- α-PbO2-type germanium dioxide: the RPA on the bulk modulus (on r²SCAN's orbitals) bulk modulus by the RPA 275 GPa; vs expt.: bulk modulus = 256 GPa (powder, diamond-anvil X-ray diffraction)
- Mg3VO4 (space group P4/mmm): r²SCAN+U net moment 0.00 μB/atom
- Ca4MgCo (space group F-43m, cubic): PBEsol bulk modulus 29 GPa
- RbRh2F6 (space group Fd-3m), (111) surface: PBEsol surface energy 0.24 J/m2
- Mn2MoO6 (space group P-1, triclinic): r²SCAN+U density 4.07 g/cm³, energy above competing phases 89 meV/atom
- BaBiCuF7 (space group P-1, triclinic): r2SCAN volume 14.5 Å³/atom
- MnAl3Ge (space group F-43m): r2SCAN density 4.45 g/cm³, energy above competing phases 132 meV/atom, cohesive energy 3.62 eV/atom, states at Fermi level 0.37 per eV per atom
- FeMo3O6 (space group Iba2, orthorhombic): r²SCAN+U (remark: the magnetic order is undecided) largest atomic moment 3.47 μB, magnetisation 0.00 T, lead of parallel spins over the best other order -25 meV per magnetic atom
- HgNiSe2 (space group R-3m, rhombohedral): r²SCAN+rVV10 net moment 0.00 μB/atom
- ScCoAsTe (space group P3m1): r2SCAN bulk modulus 66 GPa
- ZrMo2Be2C4 (space group R-3m, rhombohedral): r2SCAN calculated band gap 0.00 eV
- wurtzite magnesium selenide(21-30) surface (space group P63mc, hexagonal): r2SCAN surface energy 0.52 J/m2